First-principles data

Au5Ag (P-62m), under +2.25% shear between [0001] and [11-20] by WC => theoretical band gap E_g 0.0 eV
Li3PSe4 (Pmn21), at a pressure of 1.5 GPa by evGW0@r2SCAN => theoretical band gap E_g 3.7 eV
KSnBrI2 (P21/m) by vdW-DF2 => theoretical band gap E_g 2.3 eV
TaRu2RhAl2 (P4mm) by HSE => theoretical band gap E_g 0.0 eV
SiCl3 (R-3), at a pressure of 8 GPa by rVV10 => theoretical band gap E_g 4.4 eV
Eu2NiPdZn2Al4 (Amm2) by HSE => theoretical band gap E_g 0.0 eV
tetragonal double perovskite Sr2CdWO6 (I4/m), at 6 GPa by DD-PBE0 => theoretical band gap E_g 5.2 eV
Mg2ZnPb3Se3Te3 (P31m) by LDA => theoretical band gap E_g 0.7 eV
CsRbSe2 (Pmc21), cell parameters taken from CsRbTe2 by DD-RSH-CAM => theoretical band gap E_g 3.4 eV
rammelsbergite (NiAs2) (Pnnm) by PBEsol+DMFT => theoretical band gap E_g 0.0 eV [experiment: band gap 0.05 eV (β, rammelsbergite, marcasite type, ceramic, approximate thermal gap from 400-500 K data, sintered sample, resistivity versus temperature)]
ReAlPb (P4/nmm) by LDA => theoretical band gap E_g 0.0 eV
Mo3WO12 (P1), -3% (001) biaxial strain by HSE => theoretical band gap E_g 2.9 eV
SrPbP (P4/nmm), at a pressure of 3 GPa by GGA-PBEsol => theoretical band gap E_g 0.0 eV
SnMgSe2 (P63mc), +1.6% uniaxial strain along [1-100] by HSE => theoretical band gap E_g 1.5 eV
Na3InI3Cl3 (P1) by RS-DDH => theoretical band gap E_g 3.7 eV
LuAs2O4Cl (P4/mmm) by LDA => theoretical band gap E_g 0.5 eV
ZnSnP2 (R3m) by GGA-PBEsol => theoretical band gap E_g 0.0 eV [experiment: ZnSnP2 (I-42d): band gap 1.69 eV (295 K, band-to-band photoluminescence)]
SiGe3 (R3m) by r2SCAN50 => theoretical band gap E_g 2.9 eV
3R-MoSe2, uniaxially strained by -1% along [11-20] by M11 => theoretical band gap E_g 5.6 eV [experiment: MoSe2 (3-layer polytype, R3m): optical gap 1.51 eV (nanostructure, 2 layers, photoluminescence)]
YNbN2 (P63/mmc) by mBEEF => theoretical band gap E_g 0.2 eV
BeZnTe2 (Pmc21) by evGW@r2SCAN => theoretical band gap E_g 2.9 eV
InB3N4 (P-43m) by TASK => theoretical band gap E_g 4.5 eV
CoSF (P3m1) by DD-RSH-CAM => theoretical band gap E_g 4.1 eV
LiZnPO4 (I-4), +0.5% uniaxial strain along [100] by HSE => theoretical band gap E_g 6.2 eV
MgCdO2 (R-3m) by DSH => theoretical band gap E_g 3.6 eV
Zr2Mo3Ir (R-3m) by HSE => theoretical band gap E_g 0.0 eV
SnPbAuBr7 (P1) by HSE => theoretical band gap E_g 1.7 eV
trigonal AgC2N3 (P3121), +1% uniaxial strain along [1-100] by HSE => theoretical band gap E_g 4.5 eV
CuIn4P4Se (R3m) by optB86b-vdW => theoretical band gap E_g 0.0 eV
Nb3V3AlSn (R3) by HSE => theoretical band gap E_g 0.0 eV
RbAuI2 (P63/mmc) by r2SCAN0 => theoretical band gap E_g 5.1 eV
W3Ir (Pm-3n) by HSE => theoretical band gap E_g 0.0 eV [experiment: W3Ir (phase not stated): band gap 0 eV (a metal, no gap)]